DFT results

MACE-MPA-0 (machine-learned potential) predicts that Zn3SiSe [P3m1] has an elastic constant C11 of 82.11 GPa, an elastic constant C12 of 43.99 GPa, an elastic constant C13 of 2.52 GPa, an elastic constant C33 of 16.97 GPa and an elastic constant C44 of -6.24 GPa. GGA-PBEsol gives Zn2SSe [Pmn2_1] ((010)-plane biaxial strain: +1.6%, cell clamped out of plane) (remark: without LO-TO splitting) a highest zone-center phonon of 303 cm⁻¹. GGA-PBEsol predicts that the zinc gallium oxide Zn4Ga2O7 [P6_3/mmc] has a shear modulus (Hill average) of 48.86 GPa, a Young's modulus (Hill average) of 133.4 GPa, an elastic constant C11 of 230.9 GPa, an elastic constant C12 of 151.2 GPa and an elastic constant C13 of 109.4 GPa. MACE-MPA-0 (machine-learned potential) predicts that the strontium hafnium titanium oxide Sr2HfTiO6 [Amm2] has a lowest optical phonon at the zone centre (negative if imaginary) of 69.56 cm⁻¹. PET-OMat-S (machine-learned potential) predicts that AlN (aluminum nitride) [F-43m] has a bulk modulus of 190 GPa. When AlN (P63mc) is measured, the bulk modulus is 200 GPa (polycrystal, ultrasonic). LDA predicts that the Mn-Co compound MnCo [Pm-3m] ((111)-plane biaxial strain: +3%, cell clamped out of plane) has a magnetic moment of 2.00 μB per atom. HSE03 gives the indium gallium aluminum phosphide InGa3AlP5 [R3m] ((0001) in-plane biaxial strain of +1.5%) a theoretical smallest direct gap of 1.735 eV. SevenNet-0 (machine-learned potential) predicts that the chromium titanium carbide CrTiC2 [R-3m] (remark: without LO-TO splitting) has a highest zone-center phonon of 771 cm⁻¹. WC gives B4 zinc oxide ((0001)-plane biaxial strain: +3%, cell clamped out of plane) a theoretical band gap of 0.84 eV. Experimentally, unstrained ZnO (wurtzite, P63mc) has a band gap of 3.4 eV (300 K). HSEsol predicts that a freestanding sheet of AuBr (gold(I) bromide) (+3% in-plane uniaxial strain perpendicular to the shortest lattice vector) has an electron affinity of 3.06 eV. r²SCAN gives TaVSn2S6TeSe [P3m1] (+2.4% biaxial strain in the (0001) plane) a density of states within about 0.4 eV of the Fermi level of 0.327 states/eV per atom, a spin polarisation near the Fermi level of 42.85 % and a largest spin moment on one atom of 1.463 μB. GGA-PBE predicts that the tungsten molybdenum nitride WMo7N8 [P3m1] ((0001) in-plane biaxial strain of -3%) has a lattice constant a of 5.572 Å, a lattice constant c of 5.777 Å, a density of 10.34 g/cm³, a mean distance to the nearest neighbour of 2.136 Å, a shortest distance from N to its first shell of neighbours of 2.121 Å and a longest distance from N to its first shell of neighbours of 2.197 Å. r²SCAN+rVV10 predicts that the lead magnesium selenide PbMgSe2 [Cm] has an electron effective mass of 0.16 electron masses. PET-OMat-S (machine-learned potential) gives the barium calcium magnesium arsenide BaCaMg4As4 [P2/m] a formation energy of -0.92 eV per atom. GGA-PBE predicts that hexagonal gallium phosphide has a density of 4.007 g/cm³, a mean distance to the nearest neighbour of 2.381 Å, a lattice constant a of 3.882 Å, a lattice constant c of 6.396 Å and a mean distance from the P site to its 4 nearest neighbours of 2.384 Å. In the lab, GaP (P63mc) shows a = 3.842, c = 6.335 Å (nanostructure, synchrotron X-ray diffraction). In the lab, GaP (cubic, F-43m) shows a density of 4.138 g/cm³ (300 K). GGA-PBEsol predicts that GaAlAsSb [P3m1] has a volume of 25.6 Å³ per atom. SCAN gives the bismuth telluride Bi2Te [P4/nmm] a theoretical band gap of 0.00 eV. MACE-MPA-0 (machine-learned potential) predicts that the Au-Ni-Sn compound Au3Ni3Sn2 [P-6m2] has a volume of 16.6 Å³ per atom. MACE-MPA-0 (machine-learned potential) gives NaYO2 (sodium yttrium oxide) [I4_1/amd] a volume of 14.1 Å³ per atom. In the lab, NaYO2 (C2/c) shows a volume of 13.62 Å³/atom (diffraction). GGA-PBEsol predicts that In4P2AsSb [P-4m2] (remark: without LO-TO splitting) has a highest zone-center phonon of 302 cm⁻¹. r²SCAN+D4 gives KI3 (potassium triiodide) [I4/mmm] a mean Fermi velocity of 6.108 10⁵ m/s. GGA-PBEsol predicts that cubic perovskite lead metagermanate (uniaxially strained by -2% along [001]) has an energy relative to the unstrained cell of 3.074 meV/atom. LDA gives Sn2STe [P4/mmm] a volume of 27.1 Å³ per atom. PBE+D3(BJ) gives BiSbSTe2 [R3m] a volume of 29.4 Å³ per atom. GGA-PBE gives the tin germanide SnGe7 [P3m1] a bulk modulus of 54 GPa. GGA-PBEsol predicts that the zinc indium aluminum oxide ZnInAlO4 [Imma] (uniaxially strained by -3% along [010]) has an energy relative to the unstrained cell of 6.406 meV/atom and a uniaxial stress, positive in tension of -6.207 GPa. LDA gives Ag (silver) [Fm-3m] a theoretical band gap of 0.00 eV. As measured, it has a band gap of 0 eV (a metal, no gap). LDA predicts that AsF5 (arsenic pentafluoride) [I4/m] ((001) in-plane biaxial strain of -1.6%) has a theoretical smallest direct gap of 4.407 eV. r²SCAN gives CoSe (cobalt(II) selenide) [P6_3/mmc] (uniaxially strained by -3.6% along [0001]) a lowest optical phonon at the zone centre (negative if imaginary) of 84.43 cm⁻¹. MACE-MPA-0 (machine-learned potential) predicts that the barium titanium molybdenum sulfide Ba2TiMoS6 [P-3m1] (remark: without LO-TO splitting) has a highest zone-center phonon of 345 cm⁻¹. r²SCAN predicts that the titanium niobium oxide TiNbO4 [Pmma] ([010] axis strained by -2.25%, remaining dimensions unchanged) (remark: doubtful: the average over energy may be far from the value at the Fermi level itself, and can even change the other way) has a density of states within about 0.4 eV of the Fermi level of 0.592 states/eV per atom. rev-vdW-DF2 predicts that SnO (tin monoxide) [Cmc2_1] (at a pressure of 2 GPa) has an electron effective mass of 0.26 electron masses.